Compound & Symmetry & System & Method & Remark & Result & experiment \\
\hline
PbMgSeTe & R3m & - & HSE06 hybrid DFT & - & calculated E$_{g}$^dir 1.480 eV & - \\
ZrTiPt2Si2 & P-4m2 & -4.5% biaxial strain in the (001) plane & DFT (PBEsol) & - & calculated band-gap energy 0.8 eV & - \\
Ta3NbN4 & Pmm2 & - & SevenNet-0 (machine-learned potential) & - & E$_{form}$ -1.0 eV/atom & - \\
Nb$_{4}$Ta$_{4}$SiGe$_{3}$ & Amm2 & - & HSE06 hybrid DFT & - & cell volume per atom 17 Å³/atom & - \\
La$_{2}$GaAl$_{2}$Ge & P$\bar{6}$m2 & - & HISS+SOC & - & cell volume per atom 24 Å³/atom & - \\
Hf$_{2}$GaGe$_{3}$ & R$\bar{3}$m & - & DFT (PBEsol) & doubtful: the cell is unstable against strain in DFT & stiffness matrix element C11 95.55 GPa; stiffness matrix element C12 108.1 GPa; stiffness matrix element C13 78.23 GPa; stiffness matrix element C33 195.3 GPa; stiffness matrix element C44 9.95 GPa & - \\
orthorhombic SiSe2 & Ibam & - & r2SCAN+D3(BJ) & doubtful: two programs disagree under rev-vdW-DF2 & unit cell dimension b 9.660 angstrom & a = 5.998, b = 9.669, c = 5.851 Å (diffraction, on the paper's own axes) \\
Sc$_{6}$SiGe$_{2}$Se$_{3}$ & C2/m & - & LAK & doubtful: it includes the strain energy of another functional's geometry & E$_{form}$ -1.2 eV/atom & - \\
BeMg$_{3}$SeTe$_{3}$ & Cm & - & PET-OMAD-S (machine-learned potential) & - & VRH shear modulus G 12.96 GPa; modulus of elasticity (Hill average) 35.19 GPa; polycrystalline Poisson's ratio ν (Hill average) 0.357; longitudinal wave velocity of the polycrystalline aggregate 3.833 km/s; aggregate shear-wave velocity V$_{S}$ 1.807 km/s; Debye temperature from elastic constants 198.4 K & - \\
KHClI & Pm & - & DFT-LDA & - & calculated band-gap energy 3.8 eV & - \\
V$_{2}$Os & P$\bar{3}$m1 & - & SevenNet-l3i5 (machine-learned potential) & - & incompressibility 269 GPa & - \\
RbSc$_{2}$F$_{7}$ & Cmmm & - & r2SCAN+D3(BJ)-ATM & - & cell volume per atom 14 Å³/atom & - \\
TaWS2Se2 & P3m1 & - & r2SCAN+rVV10 & - & E$_{form}$ -0.9 eV/atom & - \\
spinel CdIn$_{2}$O$_{4}$ & - & under biaxial strain of +2% in the (110) plane & vdW-DF-cx & - & cell volume per atom 15 Å³/atom & unstrained CdIn2O4 (Fd-3m): volume 13.75 Å³/atom (diffraction) \\
WZ InP & - & under biaxial strain of -4.5% in the (10$\bar{1}$0) plane & r2SCAN meta-GGA & - & calculated E$_{g}$^dir 0.935 eV & InP (P63mc): band gap 1.42 eV (nanostructure, 300 K, photoluminescence) \\
AuHg$_{2}$BSe$_{4}$ & I$\bar{4}$ & - & SOGGA11-X & - & cell volume per atom 24 Å³/atom & - \\